DFT results

Ba2SO5 in C2/m was studied in DFT-PBE, where its V/N equals 19 Å^3/atom. Experiment gives BaZn2As2 (Pnma) a volume of 23.19 Å³/atom (diffraction). Within DFT-PBEsol, β-BaZn2As2 is found to have a V/N of 22 Å^3/atom. As measured, WP2 (Cmc21) has a volume of 14.64 Å³/atom (diffraction). orthorhombic WP2 was studied in SevenNet-l3i5 (machine-learned potential), where its V/N equals 15 Å^3/atom. Ta2NbSi9C12 in P31m was studied in GFN1-xTB (tight binding), where its V/N equals 12 Å^3/atom. Within DFT-PBEsol, AlGaO3 in R-3 is found to have a V/N of 9 Å^3/atom. Within DFT-PBEsol, Cs3CuO in P63/mmc is found to have a V/N of 37 Å^3/atom. Within DFT-PBEsol, CdZnGeO4 in Imma is found to have a V/N of 12 Å^3/atom. Co3NiGe2 in Pm was studied in DFT-PBEsol, where its V/N equals 11 Å^3/atom. Measurements on K2Sn2O3 (R-3m) find a volume of 21.28 Å³/atom (diffraction). K2Sn2O3 in R-3m was studied in DFT (LDA), where its V/N equals 20 Å^3/atom. Ga3AsSb2 in I-4m2 was studied in PET-OMAD-S (machine-learned potential), where its V/N equals 27 Å^3/atom. In the lab, LaAs (Fm-3m) shows a volume of 28.72 Å³/atom (diffraction). rock-salt LaAs was studied in DFT-r2SCAN, where its V/N equals 30 Å^3/atom. NaLiC2 in Imm2 was studied in PET-OMat-S (machine-learned potential), where its V/N equals 16 Å^3/atom. ilmenite-type ZnTiO3 was studied in DFT-PBE, where its V/N equals 11 Å^3/atom. In experiments on LaCuOSe (P4/nmm), the volume is 18.19 Å³/atom (diffraction). LaCuOSe in P4/nmm was studied in DFT-r2SCAN, where its V/N equals 18 Å^3/atom. Within PET-MAD-S 1.6+D3(BJ) (machine-learned potential), Zr3Se2S4 in P-1 is found to have a V/N of 24 Å^3/atom. Within r²SCAN+rVV10, Ga3AlO6 in R3 is found to have a V/N of 9 Å^3/atom. K4CdP2 in R-3m was studied in DFT-PBEsol, where its V/N equals 35 Å^3/atom. Zr4Ti2NbMoSi8 in Cm was studied in PET-MAD-S 1.6 (machine-learned potential), where its V/N equals 16 Å^3/atom. Within PET-OMat-S (machine-learned potential), CdHg2Zn2Te5 in Imm2 is found to have a V/N of 34 Å^3/atom. AgNiAu2Sn2 in Cmcm was studied in DFT-PBE, where its V/N equals 20 Å^3/atom. Within DFT-PBE, InGa2AlP3As in Cm is found to have a V/N of 23 Å^3/atom. In2GeCl3I3 in R3m was studied in PET-OMat-S (machine-learned potential), where its V/N equals 37 Å^3/atom. HfSSe in Cm was studied in PBE+D3(BJ), where its V/N equals 23 Å^3/atom. Mo3InSe3 in P63/m was studied in DFT-PBEsol, where its V/N equals 21 Å^3/atom. Within DFT-r2SCAN, SnGeC2Si8 in Cm is found to have a V/N of 18 Å^3/atom. In2Al5Ga3Sb10 in Pm was studied in DFT (LDA), where its V/N equals 29 Å^3/atom. Cs12BiSb3 in Pm-3m was studied in LAK, where its V/N equals 51 Å^3/atom. HfTiNbVO8 in Cm was studied in DFT-PBEsol, where its V/N equals 12 Å^3/atom. Experimentally, LaB6 (Pm-3m) has a volume of 10.26 Å³/atom (diffraction). Within PET-MAD-S 1.6 (machine-learned potential), LaB6 in Pm-3m is found to have a V/N of 10 Å^3/atom. In the lab, Co (P63/mmc) shows a volume of 11.08 Å³/atom (diffraction). hcp Co in P63/mmc was studied in DFT-PBEsol, where its V/N equals 10 Å^3/atom. SrCaTi2O6 in Fm-3m was studied in PBE+U, where its V/N equals 12 Å^3/atom. Experimentally, RuAl (Pm-3m) has a volume of 13.39 Å³/atom (diffraction). RuAl in R-3m was studied in DFT-PBEsol, where its V/N equals 13 Å^3/atom.